Computed values

r2SCAN predicts that a substitutional Li impurity at the Ni site (Li_Ni) (site 1 of 2) in CoNi₂Pt₃Si₆ (P4mm) (1 in 8) has a lattice constant a of 3.303 Å, a lattice constant c of 14.45 Å, a mean distance from the doped site to its 10 nearest neighbours of 2.587 Å and a change in volume per atom of 0.808 %.
r2SCAN gives neutral antisite Cu on the Pb sublattice (Cu_Pb) in AsCuO₄Pb (P1̄) (28-atom cell) a net spin moment of the cell of 1 μB and a largest spin moment on one atom of 0.502 μB.
r²SCAN+rVV10 predicts that Cu₂InMnSe₄ (I4̄2m) has a density of states within about 0.4 eV of the Fermi level of 0.395 states/eV per atom, a spin polarisation near the Fermi level of 60.04 % and a largest spin moment on one atom of 4.233 μB.
rev-vdW-DF2 gives a neutral S-site vacancy (V_S) in LiLuS₂ (R3̄m) (28-atom cell) a calculated widest gap near the Fermi level of 1.750 eV and a calculated gap between filled and empty levels of 0.199 eV.
LDA gives In substituting for Pt (site 2 of 2) in SnPt4S10 (P-1) (1 in 8) (remark: doubtful: it includes the strain energy of another functional's geometry) a substitution energy of 0.48 eV.
optB86b-vdW predicts that the (100) IrSeSn surface (P2₁/c) (11.8 Å film) has an electron affinity of 4.23 eV.
HSE06 predicts that Ag₃FSSe₂Te (Cm) has a calculated band gap of 1.86 eV.
PET-OMAD-S+D3(BJ) (machine-learned potential) gives BiSe₃Sn (R3̄) a volume of 26.5 Å³/atom.
SOGGA gives a neutral Ba-site vacancy (V_Ba) in BaGaZn₃ (I4mm) (25-atom cell, from the pure elements) (remark: doubtful: it includes the strain energy of another functional's geometry) a formation energy of 3.36 eV.
HSE06 gives CN₂Zn (R3̄m) a calculated widest gap near the Fermi level of 3.408 eV and a calculated gap between filled and empty levels of 3.408 eV. As measured, CN2Zn (I-42d) has a band gap of 4.32 eV (indirect gap).
PBEsol gives the (100) surface of PuOF (P4/nmm) (3.9 Å film) a magnetic moment of 1.67 μB/atom.
PBEsol gives CsLi₄O₈Rb₃Si₂ (P1) an electron effective mass of 0.44 m_e.